Calculations on Ag substituting for Mo in MoO3-II (P21/m) (1 in 8) with r2SCAN+rVV10 yield a calculated widest gap near the Fermi level of 0.514 eV. Measurements on undoped MoO3 (orthorhombic alpha-MoO3, Pnma) find a band gap of 3.2 eV.
With HSE, we obtain for Bi incorporated on the Se sublattice (Bi<sub>Se</sub>) in chalcopyrite CuBSe<sub>2</sub> (5% Bi substitution) (remark: doubtful: a hybrid seldom loses a moment, so this one has probably kept a false state from its start) a calculated widest gap near the Fermi level of 1.663 eV, a calculated gap between filled and empty levels of 0.000 eV, a net spin moment of the cell of 0.000 μB and a largest spin moment on one atom of 0.000 μB.
With vdW-DF-C09, we obtain for Ca incorporated on the Sn sublattice (Ca<sub>Sn</sub>) in TiSn<sub>2</sub>O<sub>4</sub> (P4<sub>2</sub>/mbc) (1-in-8 replacement) a calculated widest gap near the Fermi level of 0.860 eV and a calculated gap between filled and empty levels of 0.860 eV. In the lab, undoped TiSn2O4 (P42/mbc) shows a band gap of 1.5 eV (powder, surface photovoltage spectroscopy).
Calculations on Pb<sub>4</sub>S<sub>3</sub>Se (Pmmm) with r2SCANh yield a calculated widest gap near the Fermi level of 1.106 eV and a calculated gap between filled and empty levels of 1.106 eV.
Calculations on the neutral Sc self-interstitial (Sc<sub>i</sub>) in Sc<sub>2</sub>Se<sub>3</sub> (R-3) (40-atom simulation cell) with DFT-LDA yield a calculated widest gap near the Fermi level of 0.758 eV and a calculated gap between filled and empty levels of 0.000 eV. In experiments on undoped Sc2Se3 (Fddd), the band gap is 2.13 eV.
Calculations on K2PdF3Cl (Amm2) with CAM-B3LYP yield a calculated widest gap near the Fermi level of 6.650 eV and a calculated gap between filled and empty levels of 6.650 eV.
Calculations on TiBa<sub>2</sub>OF<sub>6</sub> (Cc) with MS1 yield a calculated widest gap near the Fermi level of 4.534 eV and a calculated gap between filled and empty levels of 4.534 eV.
With HSE, we obtain for a neutral Pb vacancy (next to 5 Se and 1 Te) in Pb2Sn8Se5Te5 (P1) (40-atom cell) a calculated widest gap near the Fermi level of 0.350 eV and a calculated gap between filled and empty levels of 0.000 eV.
With r²SCAN, we obtain for a neutral vacant Sn site (Va<sub>Sn</sub>) in Sn<sub>2</sub>Rb<sub>2</sub>O<sub>3</sub> (R-3m) (28-atom simulation cell) (remark: doubtful: the moment doesn't fit the electron count, so bands are partly filled on this k-mesh) a calculated widest gap near the Fermi level of 1.842 eV and a calculated gap between filled and empty levels of 0.000 eV.
With HSE, we obtain for Sn incorporated on the Hg sublattice (Sn<sub>Hg</sub>) in zinc blende HgSe (1-in-16 replacement) a calculated widest gap near the Fermi level of 0.461 eV and a calculated gap between filled and empty levels of 0.461 eV. In the lab, undoped HgSe (F-43m) shows a band gap of 0.0 eV (zero-gap material).
Calculations on the neutral Ge self-interstitial (Ge<sub>i</sub>) in Ti<sub>2</sub>HfGeO<sub>8</sub> (Pm) (24-atom simulation cell) with HSE yield a calculated widest gap near the Fermi level of 2.798 eV and a calculated gap between filled and empty levels of 2.798 eV.
Calculations on Al6C3N2 (R-3m) with HSE yield a calculated widest gap near the Fermi level of 0.442 eV and a calculated gap between filled and empty levels of 0.442 eV.
Calculations on a neutral vacant Ca site (Va<sub>Ca</sub>) in CaSr<sub>2</sub>SbBr<sub>3</sub> (P4/mmm) (28-atom simulation cell) with r²SCAN (remark: doubtful: the moment doesn't fit the electron count, so bands are partly filled on this k-mesh) yield a calculated widest gap near the Fermi level of 1.912 eV and a calculated gap between filled and empty levels of 0.000 eV.
Calculations on AcCN<sub>2</sub>F (P2<sub>1</sub>/m) with HSE yield a calculated widest gap near the Fermi level of 4.715 eV and a calculated gap between filled and empty levels of 4.715 eV.
Calculations on O incorporated on the F sublattice (O<sub>F</sub>) in TiLi<sub>2</sub>F<sub>6</sub> (P-31m) (16.7% O substitution) with optB88-vdW+U yield a calculated widest gap near the Fermi level of 3.148 eV and a calculated gap between filled and empty levels of 0.723 eV.
Calculations on Fe incorporated on the Sn sublattice (Fe<sub>Sn</sub>) in SnCa<sub>6</sub>O<sub>8</sub> (Fm-3m) (1-in-4 replacement) with HSE (remark: doubtful) yield a calculated widest gap near the Fermi level of 2.815 eV.
Calculations on a neutral vacant La site (Va<sub>La</sub>) in RuLa<sub>2</sub>SrO<sub>6</sub> (R-3) (30-atom simulation cell) with HSE12s yield a calculated widest gap near the Fermi level of 2.775 eV, a calculated gap between filled and empty levels of 2.775 eV, a net spin moment of the cell of 9 μB and a largest spin moment on one atom of 2.279 μB.
Calculations on Ge incorporated on the As sublattice (Ge<sub>As</sub>) (next to 4 In) in AlIn<sub>3</sub>P<sub>3</sub>As (R3m) (1-in-6 replacement) with GGA-PBEsol yield a calculated widest gap near the Fermi level of 0.208 eV and a calculated gap between filled and empty levels of 0.000 eV.
Calculations on In2GaAl3As6 (P31m) with HSE yield a calculated widest gap near the Fermi level of 1.559 eV and a calculated gap between filled and empty levels of 1.559 eV.
With TM, we obtain for Ir substituting for Cu in chalcopyrite CuAlSe2 (I-42d) (1 in 10) a calculated widest gap near the Fermi level of 0.556 eV and a calculated gap between filled and empty levels of 0.556 eV. Experiment gives undoped CuAlSe2 (I-42d) a band gap of 2.6 eV.
With B3LYP, we obtain for a neutral Hg-on-Te antisite (next to 3 Cd and 1 Hg) in Cd4HgS3Te2 (Cm) (30-atom cell) a calculated widest gap near the Fermi level of 1.590 eV and a calculated gap between filled and empty levels of 1.590 eV.
With TASK, we obtain for Ra<sub>2</sub>Si (Fm-3m) a calculated widest gap near the Fermi level of 0.734 eV and a calculated gap between filled and empty levels of 0.734 eV.
With DD-PBE0, we obtain for AlFeF<sub>6</sub> (P-31c) a calculated widest gap near the Fermi level of 8.407 eV, a calculated gap between filled and empty levels of 8.407 eV and a largest spin moment on one atom of 4.379 μB.
Calculations on LaMgNO (Pca2<sub>1</sub>) with HSE yield a calculated widest gap near the Fermi level of 2.546 eV and a calculated gap between filled and empty levels of 2.546 eV.
With HSE, we obtain for Zr substituting for Zn in wurtzite ZnSe (P63mc) (1 in 24) a calculated widest gap near the Fermi level of 2.137 eV, a calculated gap between filled and empty levels of 0.249 eV and a largest spin moment on one atom of 1.166 μB. Measurements on undoped ZnSe (wurtzite, P63mc) find a band gap of 2.8 eV.
With HSE, we obtain for Mo incorporated on the In sublattice (Mo<sub>In</sub>) (site 2 of 2) in ε-InSe (1-in-16 replacement) a calculated widest gap near the Fermi level of 0.286 eV, a net spin moment of the cell of 3 μB and a largest spin moment on one atom of 2.388 μB. When undoped InSe (P-6m2) is measured, the band gap is 1.31 eV (4 K, near-band-edge photoluminescence peak).
Calculations on a neutral Ag-on-I antisite (site 2 of 2) in AgGaBr2I2 (P1) (30-atom cell) with RS-DDH+SOC yield a calculated widest gap near the Fermi level of 4.102 eV and a calculated gap between filled and empty levels of 4.102 eV.
With DD-RSH-CAM, we obtain for NaKTeBr<sub>6</sub> (P312) a calculated widest gap near the Fermi level of 4.679 eV and a calculated gap between filled and empty levels of 4.679 eV.
With DFT-LDA, we obtain for a neutral Mg-on-Mo antisite in MgMoF5 (C2/c) (28-atom cell) (remark: not the ground state) a calculated widest gap near the Fermi level of 2.703 eV and a calculated gap between filled and empty levels of 0.000 eV.
Calculations on Bi substituting for Hg in Mg3HgSe4 (Pmn21) (1 in 4) with B1WC yield a calculated widest gap near the Fermi level of 1.477 eV, a calculated gap between filled and empty levels of 0.729 eV, a net spin moment of the cell of 1 μB and a largest spin moment on one atom of 0.334 μB.
Calculations on Cl incorporated on the Se sublattice (Cl<sub>Se</sub>) (next to 3 Cd and 1 Ga) in GaCd<sub>2</sub>AgS<sub>2</sub>Se<sub>2</sub> (Cm) (1-in-8 replacement) with r²SCAN yield a calculated widest gap near the Fermi level of 0.306 eV and a calculated gap between filled and empty levels of 0.000 eV.
With HSE, we obtain for Br incorporated on the N sublattice (Br<sub>N</sub>) in B1 YN (1-in-16 replacement) a calculated widest gap near the Fermi level of 0.971 eV and a calculated gap between filled and empty levels of 0.000 eV. Experimentally, undoped YN (Fm-3m) has a band gap of 1.5 eV.